{"formula": "IrNiCuAl", "sg": "F-43m", "xc": "r2SCAN+rVV10", "cell volume per atom [Å3/atom]": 12.2}
{"formula": "LuCoSi", "sg": "P4/nmm, No. 129", "xc": "HISS", "remark": "without LO-TO splitting", "ω_max(Γ) [1/cm]": 388}
{"formula": "ferroelectric LiNbO3", "sg": "R3c", "case": "+0.5% biaxial strain in the (11-20) plane", "xc": "HSE", "cell volume per atom [Å3/atom]": 10.6, "experimental value": "unstrained LiNbO3 (R3c): volume = 10.61 Å³/atom (293 K, diffraction)"}
{"formula": "InSn", "sg": "P4/mmm, No. 123", "case": "uniaxial [100] strain of -1%", "xc": "SevenNet-0 (machine-learned potential)", "remark": "without LO-TO splitting", "ω_max(Γ) [1/cm]": 47}